## Mg₆Rh₂Pd (P3̄m1)
PET-OMAD-S (machine-learned potential) results
formation energy per atom: -0.39 eV per atom

## In5AlAs6 (Pm), Sn substituting for In (site 5 of 5), 1 in 10
SCAN+rVV10 results
remark: doubtful: it includes the strain energy of another functional's geometry
ΔE_sub: 1.06 eV

## zinc selenide (Pmmn)
r2SCAN meta-GGA results
average volume per atom: 24.6 Å3/atom
observed: ZnSe (F-43m): volume 22.76 Å³/atom (diffraction)

## (010)-oriented IrIn₂BiO₈ surface (Cmmm), slab thickness = 10.4 Å
optB88-vdW results
remark: not the ground state
total magnetic moment per atom: 0.13 μB per atom

## Cd₃ZnS₄ (R3m), neutral Cd vacancy (site 1 of 3), 32 atoms/cell
DSH results
theoretical width of the largest electronic gap close to E_F: 1.708 eV
maximum spin magnetic moment on a single atom: 0.376 Bohr magnetons

## Ta₂WMoS₈ (P6̄m2), Nb substituting for W, substitution level 1/4
rev-vdW-DF2 results
N(E) within ~0.4 eV of E_F: 0.424 states/eV per atom

## (100)-oriented Cd₄HgO₅ surface (C2/m), slab thickness = 4.8 Å
optPBE-vdW results
remark: doubtful: it includes the strain energy of another functional's geometry
surface energy per unit area: 1.41 J m-2

## (110)-oriented Ti₂MnIn surface (P4/mmm), slab thickness = 8.5 Å
r2SCAN meta-GGA results
average nearest-neighbor distance: 2.577 Å
height difference between the highest and lowest nuclei in the film: 7.022 Å
smallest interatomic separation: 2.350 Å

## SrCa₃Pd₄P₄ (Pmm2)
MACE-MPA-0 (machine-learned potential) results
bulk modulus B_0: 75 GPa

## (101)-oriented Ta₄FeZn surface (P4/mcc), slab thickness = 3.9 Å
HSE12 results
work function: 4.25 eV

## (001)-oriented RhNi₄ surface (I4/mmm), slab thickness = 8.7 Å
GGA-PBEsol results
N(E) within ~0.2 eV of E_F: 1.836 states/eV per atom
spin polarization around the Fermi energy: -48.04 %
maximum spin magnetic moment on a single atom: 0.784 Bohr magnetons

## YRuCo2Ga4 (R-3m), (10-10) surface, 3.5 Å film
HSE12s results
theoretical energy band gap: 0.00 eV

## Ca₄Ag₂InGa (R3̄m)
DFT-LDA results
theoretical energy band gap: 0.00 eV

## PtPdNi₂ (R3̄m)
PBEsol+DMFT results
maximum long-time d-shell magnetic moment in the paramagnetic phase: 0.527 Bohr magnetons
largest instantaneous d-shell magnetic moment: 1.067 Bohr magnetons

## Al₆PAs₅ (Cm), Ga substituting for Al (site 3 of 4), substitution level 1/18
r2SCAN+D4 results
remark: doubtful: it includes the strain energy of another functional's geometry
ΔE_sub: 0.39 eV

## Ta8Ir (I4/mmm)
r2SCAN meta-GGA results
N(E) within ~0.2 eV of E_F: 0.852 states/eV per atom